Formula	Space group	Method	Result	expt.
Hf3Re3B2As	#174	DFT (r2SCAN)	bulk modulus 243 GPa	-
CrCl3	P63/mcm	r2SCAN+U	calculated band gap 2.89 eV	CrCl3 (monoclinic layered, C2/m): optical gap 3.1 eV (optical transmission)
kosmochlor (NaCrSi2O6)	-	DFT (PBE)	volume 10.8 Å³ per atom	volume 10.46 Å³/atom (diffraction)
Ti2Rh	I4/mcm	DFT (r2SCAN)	formation energy -0.50 eV per atom	-